Q: What does PET-MAD-S 1.6 (machine-learned potential) give for ordered Ge0.25Si0.75 [P3m1]?
A: The average volume per atom is 20.8 Å³/atom.

In experiments on LiNbO3 (R3c), the optical gap is 3.91 eV (UV absorption edge at an absorption coefficient of 20 cm-1).
Task: estimate the HSE06@PBE result for ferroelectric LiNbO3 [R3c].
Answer: calculated bandgap 5.46 eV

Q: What does BLYP give for ordered Zn0.5Cd0.5Te [P-4m2]?
A: The harmonic mean of the directional hole effective masses is 0.164 mₑ.

Task: estimate the PBE+D3(BJ) result for a freestanding sheet of WSeTe (bilayer, parallel stacking, Se over W) (remark: doubtful).
Answer: ionization potential (IP) 4.10 eV

Q: What does DFT (PBE) give for ordered GaP0.75As0.25 [Amm2]?
A: The unit-cell edge length a is 3.935 Å, the length of lattice vector b is 7.870 Å, the c lattice constant is 11.12 Å, the mass density is 4.307 g/cc, the average nearest-neighbor distance is 2.395 Å and the mean interatomic distance between gallium and its 4 nearest neighbouring atoms is 2.409 Å.

Task: estimate the DFT (PBEsol) result for Co2GeSi [Pmn21] (remark: doubtful: it includes the strain energy of another functional's geometry).
Answer: formation enthalpy -0.43 eV/atom

Q: What does DFT-LDA give for ordered SnSe0.5S0.5 [Pmc2_1] ((1+1) SL)?
A: The average volume per atom is 24.7 Å³/atom.

Task: estimate the DFT (PBEsol) result for Hf3CN [R-3] (remark: doubtful).
Answer: average volume per atom 13.9 Å³/atom

Task: estimate the rVV10 result for a sheet of GaSe (two layers, turned 180°, Se over Ga).
Answer: conduction band minimum below the vacuum level 4.23 eV

Q: What does PET-OMat-S (machine-learned potential) give for MoCrAlC [P63mc]?
A: The elastic tensor component C44 is 115.9 GPa, the highest phonon frequency at q = 0 for the cell used in the calculation is 611.4 cm⁻¹, the Poisson's ratio (Hill) is 0.250, the aggregate compressional wave velocity VP is 7.074 km s⁻¹, the isotropic aggregate VS is 4.083 km s⁻¹ and the ΘD (elastic) is 584.0 K.

Task: estimate the DFT (PBE) result for ordered Na0.5Li0.5Ta0.5Nb0.5O3 [R3] ((1+1) SL).
Answer: harmonic mean of the directional hole effective masses 2.817 mₑ

Q: What does DFT (PBEsol) give for ordered AlP0.5As0.5 [R3m]?
A: The low-frequency dielectric constant is 11.0.

Q: What does r2SCAN+rVV10 give for a freestanding sheet of WSTe (180°-twisted bilayer, S-on-Te stacking) (remark: doubtful)?
A: The ionization potential (IP) is 3.16 eV.

Task: estimate the SevenNet-l3i5 (machine-learned potential) result for H2Cd2O2BrCl [P3m1] ((1+1) SL).
Answer: formation enthalpy -1.05 eV/atom

Q: What does PBE+D3(BJ) give for a freestanding sheet of tungsten sulfide (WS2)?
A: The calculated bandgap is 1.93 eV.

Q: What does DFT (PBE) give for Ti2MoWSe2S2 [P3m1] (1 + 1 superlattice)?
A: The average volume per atom is 15.7 Å³/atom.

Q: What does optB88-vdW give for a freestanding sheet of ZrSSe (remark: doubtful)?
A: The conduction band minimum below the vacuum level is 5.41 eV.

In experiments on TiAu (Pmma), the ordered moment is 0.15 μB (for Ti, at 2 K, by neutron diffraction, on a polycrystal).
Q: What does DFT-LDA give for the Ti-Au compound TiAu [P-6m2] ((1+1) SL)?
A: The mean density of states in a window of roughly ±0.4 eV centred on EF is 1.320 states/eV per atom, the electron spin polarization in an energy window around EF is -0.79 % and the maximum local spin moment is 0.273 μ_B.

Q: What does PET-OMat-S (machine-learned potential) give for TaNbCN [Pmma] ((1+1) SL)?
A: The formation enthalpy is -0.82 eV/atom.

Task: estimate the DFT (PBE) result for hafnium vanadium oxide (HfVO4) [I-4m2] (remark: doubtful: it includes the strain energy of another functional's geometry).
Answer: formation enthalpy -2.90 eV/atom

Task: estimate the r2SCAN meta-GGA result for ordered Mo0.5W0.5SeTe [P-6m2] ((1+1) SL).
Answer: calculated bandgap 0.52 eV

Task: estimate the MACE-MPA-0 (machine-learned potential) result for Al2NP [R3m].
Answer: formation enthalpy -0.78 eV/atom

Q: What does DFT (PBE) give for TiGaAl2Sb2As2 [Pmm2] ((4+4) SL)?
A: The mass density is 4.317 g/cc, the average nearest-neighbor distance is 2.589 Å, the unit-cell edge length a is 4.219 Å, the length of lattice vector b is 4.220 Å, the c lattice constant is 24.41 Å and the mean interatomic distance between antimony and its 4 nearest neighbouring atoms is 2.682 Å.

Q: What does DFT (PBEsol) give for FeRuSiP [Pm] (2 + 2 superlattice)?
A: The formation enthalpy is -0.63 eV/atom.